Simulation summary

| Compound | Symmetry | Case | experiment | Theory | Remark | Result |
|---|---|---|---|---|---|---|
| orthorhombic Ta2OsIr2NiZn2 | C222, orthorhombic | at 15 GPa | - | PBEsol | - | density of states within about 0.4 eV of the Fermi energy 0.398 states/eV per atom |
| hexagonal Au9InSn2 | P-6m2, hexagonal | +1.5% biaxial strain in the (0001) plane | - | r²SCAN | - | density of states within about 0.4 eV of the Fermi energy 0.330 states/eV per atom; direction-averaged in-plane stress σ_ip (positive for tension) 0.645 GPa |
| cubic YB12 | Fm-3m, cubic | - | - | r2SCAN+D3(BJ) | - | density of states within about 0.4 eV of the Fermi energy 0.072 states/eV per atom |
| LaMn7O12 | Im-3 | at 4 GPa | LaMn7O12 (C2/m): ordered moment = 3.86 μB (for Mn, the largest, on the A-site manganese, at 1.5 K, by neutron diffraction, on a powder) | r²SCAN | - | density of states within about 0.4 eV of the Fermi energy 0.156 states/eV per atom; spin polarisation of the electronic states near the Fermi level 99.66 %; maximum atom-resolved spin moment 3.896 Bohr magnetons |
| orthorhombic CaAuGa | Pnma, orthorhombic | - | - | HSE06 | - | density of states within about 0.4 eV of the Fermi energy 0.361 states/eV per atom |
| hexagonal Mn3GeSn2 | P6/mmm, hexagonal | spins ferromagnetic | - | LDA | - | density of states within about 0.4 eV of the Fermi energy 0.899 states/eV per atom; spin polarisation of the electronic states near the Fermi level 8.67 %; maximum atom-resolved spin moment 2.176 Bohr magnetons |
| orthorhombic Ir3Pt9Al4 | Amm2, orthorhombic | - | - | rSCAN | - | density of states within about 0.4 eV of the Fermi energy 0.603 states/eV per atom |
| trigonal Sn3VSe3Te5 | P3m1, trigonal | on the lattice of Mo3VSe3Te5 | - | BEEF-vdW | - | density of states within about 0.4 eV of the Fermi energy 0.625 states/eV per atom; spin polarisation of the electronic states near the Fermi level -4.28 %; maximum atom-resolved spin moment 0.780 Bohr magnetons |
| trigonal Ti3MoPd2 | P-3m1, trigonal | at 12 GPa | - | PBEsol | - | density of states within about 0.4 eV of the Fermi energy 0.948 states/eV per atom |
| Ru3Ir2PdNi6 | Pmm2 | - | - | HSE06 | - | density of states within about 0.4 eV of the Fermi energy 0.905 states/eV per atom |
| Cu5Co7 | P3m1 | - | - | PBEsol | - | density of states within about 0.4 eV of the Fermi energy 0.871 states/eV per atom; spin polarisation of the electronic states near the Fermi level -55.04 %; maximum atom-resolved spin moment 1.660 Bohr magnetons |
| orthorhombic TiNb11 | Cmmm, orthorhombic | -1% uniaxial strain along [100] | - | r²SCAN | - | density of states within about 0.4 eV of the Fermi energy 1.409 states/eV per atom |
| orthorhombic In5AlP3Sb3 | Amm2, orthorhombic | on the lattice of In5AlAs3Sb3 | - | PBEsol | doubtful: a control may not isolate what it is meant to, or may not be quite as described | density of states within about 0.4 eV of the Fermi energy 0.390 states/eV per atom |
| monoclinic TiMo3SSe7 | Cm, monoclinic | at 1 GPa | - | r2SCAN+rVV10 | - | density of states within about 0.4 eV of the Fermi energy 0.312 states/eV per atom |
| rhombohedral CaBiF6 | R-3, rhombohedral | - | - | WC | doubtful: the average over energy may be far from the value at the Fermi level itself, and can even change the other way | density of states within about 0.4 eV of the Fermi energy 0.341 states/eV per atom |
| monoclinic VMo3S7Se | Cm, monoclinic | - | - | HSE06+D3(BJ) | - | density of states within about 0.4 eV of the Fermi energy 0.191 states/eV per atom |
| MnIr3 | I4/mmm | spins up-up-down | - | v2-sregTM | - | density of states within about 0.4 eV of the Fermi energy 0.865 states/eV per atom; spin polarisation of the electronic states near the Fermi level 5.69 %; maximum atom-resolved spin moment 2.897 Bohr magnetons |
| cubic MgPd2Zn | Pm-3m, cubic | - | - | r²SCAN | doubtful: the k-mesh, or the interpolation on it, may be too coarse | density of states within about 0.4 eV of the Fermi energy 0.326 states/eV per atom |
| tetragonal Pt4Ni3Sn | I4/mmm, tetragonal | spins ferromagnetic | - | HSE06 | - | density of states within about 0.4 eV of the Fermi energy 0.337 states/eV per atom; spin polarisation of the electronic states near the Fermi level -41.81 %; maximum atom-resolved spin moment 1.249 Bohr magnetons |
| orthorhombic TiCu3Al8 | C222, orthorhombic | at 12 GPa | - | TM | - | density of states within about 0.4 eV of the Fermi energy 0.373 states/eV per atom |
| orthorhombic CdHgSe2 | Imma, orthorhombic | - | - | r²SCAN | - | density of states within about 0.4 eV of the Fermi energy 0.206 states/eV per atom; energy relative to the ordered P4/mmm structure -3.585 meV/atom |
| monoclinic Ag2Sn3GeTe6 | C2/m, monoclinic | - | - | PBEsol | - | density of states within about 0.4 eV of the Fermi energy 0.336 states/eV per atom |
| monoclinic SbTeSe4 | C2, monoclinic | - | - | HSE06+D3(BJ) | - | density of states within about 0.4 eV of the Fermi energy 0.305 states/eV per atom |
| orthorhombic UWB4 | Cmmm, orthorhombic | +1% biaxial strain in the (001) plane | - | PBEsol | - | density of states within about 0.4 eV of the Fermi energy 0.831 states/eV per atom; spin polarisation of the electronic states near the Fermi level 14.70 %; strain energy 2.668 meV/atom; direction-averaged in-plane stress σ_ip (positive for tension) 4.228 GPa |
| Nb3CrC2N2 | P3m1 | spins ferromagnetic | - | PBEsol | - | density of states within about 0.4 eV of the Fermi energy 0.510 states/eV per atom; spin polarisation of the electronic states near the Fermi level 13.42 %; maximum atom-resolved spin moment 1.553 Bohr magnetons |
| Pt2PbSn | Fdd2 | - | - | optB88-vdW | - | density of states within about 0.4 eV of the Fermi energy 0.428 states/eV per atom |
| trigonal TaNb6WC4 | P3m1, trigonal | -0.5% biaxial strain in the (0001) plane | - | HSE06 | - | density of states within about 0.4 eV of the Fermi energy 0.278 states/eV per atom; strain energy 1.164 meV/atom; direction-averaged in-plane stress σ_ip (positive for tension) -2.771 GPa |
| orthorhombic Y2Pt10In3Ga | Amm2, orthorhombic | - | - | SCAN+rVV10 | - | density of states within about 0.4 eV of the Fermi energy 0.283 states/eV per atom |
| HfGeSn2Se8 | P-1 | - | - | rev-vdW-DF2 | - | density of states within about 0.4 eV of the Fermi energy 0.457 states/eV per atom |
| monoclinic Zr3TiCo4Ge4 | Pm, monoclinic | +1.6% uniaxial strain along [100] | - | PBEsol | - | density of states within about 0.4 eV of the Fermi energy 0.737 states/eV per atom; strain energy 2.182 meV/atom; σ (uniaxial, tension positive) 3.159 GPa |
| trigonal V2Sn3Se10 | P-3m1, trigonal | at 2 GPa | - | HSE06+D3(BJ) | - | density of states within about 0.4 eV of the Fermi energy 0.190 states/eV per atom; spin polarisation of the electronic states near the Fermi level 86.53 %; maximum atom-resolved spin moment 1.356 Bohr magnetons |
| monoclinic Sn3Ge5Si6 | Cm, monoclinic | - | - | PBEsol | - | density of states within about 0.4 eV of the Fermi energy 0.115 states/eV per atom |